First-principles data

## BaSe2Te in Cc
PET-MAD-S 1.6+D3(BJ) (machine-learned potential) results
remark: doubtful: it relaxed to a cell whose proportions differ from the given one's by over 8%
bulk modulus: 21 GPa

## HgPb3Se4 in P-43m, no. 215
HSE06 hybrid DFT results
remark: doubtful: the gap is so narrow that the bands may be inverted
hole mass (harmonic mean over directions): 0.630 m_e

## Co2HfSi2 in I4/mmm, no. 139, biaxially strained by +1.5% in the (100) plane, cell otherwise fixed
HSE06 hybrid DFT results
lowest optical phonon at the zone centre (negative if imaginary): 131.0 cm⁻¹

## AgHg2GaSe4 in I-42m, no. 121
ωB97X results
calculated smallest direct gap: 4.433 eV

## 15R-SiC
revPBE0 results
volume: 10.4 Å³/atom
observed: SiC (P3m1): volume = 10.34 Å³/atom (diffraction)

## GePTe3 in R-3, no. 148, +1.5% equibiaxial strain in (0001)
rVV10 results
lowest optical phonon at the zone centre (negative if imaginary): 37.79 cm⁻¹

## Ti2Ni in I4/mmm
r2SCAN meta-GGA results
density: 5.919 g/cm³
mean distance to the nearest neighbour: 2.605 Å
lattice constant a: 2.992 Å
lattice constant c: 9.680 Å
mean distance from the Ni site to its 12 nearest neighbours: 2.734 Å

## Ta3Mo2WB6 in C2
PET-OMat-S (machine-learned potential) results
volume: 10.9 Å³/atom

## V3Mo2 in R-3m, -0.75% uniaxial strain along [0001]
DFT (PBEsol) results
lowest optical phonon at the zone centre (negative if imaginary): 209.0 cm⁻¹

## SnO2 in Pnma, on the lattice of PbO2
r2SCAN meta-GGA results
remark: without LO-TO splitting
highest zone-center phonon: 606 cm-1
observed: unstrained SnO2 (rutile, P42/mnm): highest zone-centre phonon = 777 cm⁻¹ (single crystal, B2g mode)

## Mo4ZnGeC2 in P-6m2, no. 187
HSEsol results
calculated band gap: 0.00 eV

## Ga2AlP3 in P3m1, no. 156, -1% equibiaxial strain in (0001)
HSE06 hybrid DFT results
calculated band gap: 2.18 eV

## Au2ZnGeS3Te in Cm
HSE06 hybrid DFT results
calculated smallest direct gap: 0.848 eV

## BaNiPF in P4/nmm, no. 129
MACE-MPA-0 (machine-learned potential) results
remark: doubtful: it relaxed to a cell whose proportions differ from the given one's by over 8%; without LO-TO splitting
highest zone-center phonon: 405 cm-1

## Ca2Cu2PAs in P-6m2, no. 187, +0.8% axial strain in the [1-100] direction
r2SCAN meta-GGA results
energy relative to the unstrained cell: 0.593 meV/atom
uniaxial stress, positive in tension: 1.302 GPa

## β-WB, +0.5% axial strain in the [001] direction
PET-MAD-S 1.6 (machine-learned potential) results
lowest optical phonon at the zone centre (negative if imaginary): 144.9 cm⁻¹

## TaTi3S4Se4 in P3m1, no. 156
rVV10 results
density: 5.016 g/cm³
mean distance to the nearest neighbour: 2.543 Å
lattice constant a: 3.447 Å
lattice constant c: 24.72 Å
mean distance from the Ti site to its 6 nearest neighbours: 2.517 Å

## CaPtMnSi2 in I-4m2, no. 119
DFT (PBEsol) results
formation energy: -0.72 eV/atom

## TaMo5 in P4/mmm, no. 123
r2SCAN meta-GGA results
calculated band gap: 0.00 eV

## FeCd3Se4 in P-42m, no. 111
r2SCAN meta-GGA results
shear modulus (Hill average): 15.96 GPa
Young's modulus (Hill average): 43.58 GPa
elastic constant C11: 64.47 GPa
elastic constant C12: 48.56 GPa
elastic constant C13: 47.58 GPa
elastic constant C33: 68.75 GPa

## TaSi in Pnma, +0.5% uniaxial strain along [001]
r2SCAN meta-GGA results
density of states within about 0.2 eV of the Fermi level: 0.464 states/eV per atom
energy relative to the unstrained cell: 0.408 meV/atom
uniaxial stress, positive in tension: 1.715 GPa

## MgZn2O3 in P3m1, no. 156, biaxially strained by +4.5% in the (0001) plane, cell otherwise fixed
DFT (PBEsol) results
lowest optical phonon at the zone centre (negative if imaginary): 84.20 cm⁻¹

## Ga2AlB3N2Sb4 in Cm, on the lattice of Ga2AlB3N2As4
EV93 results
density of states within about 0.4 eV of the Fermi level: 0.314 states/eV per atom

## MgPb2I6 in C2/m, no. 12
PET-MAD-S 1.6+D3(BJ) (machine-learned potential) results
shear modulus (Hill average): 6.78 GPa
Young's modulus (Hill average): 17.31 GPa
Poisson's ratio (Hill average): 0.276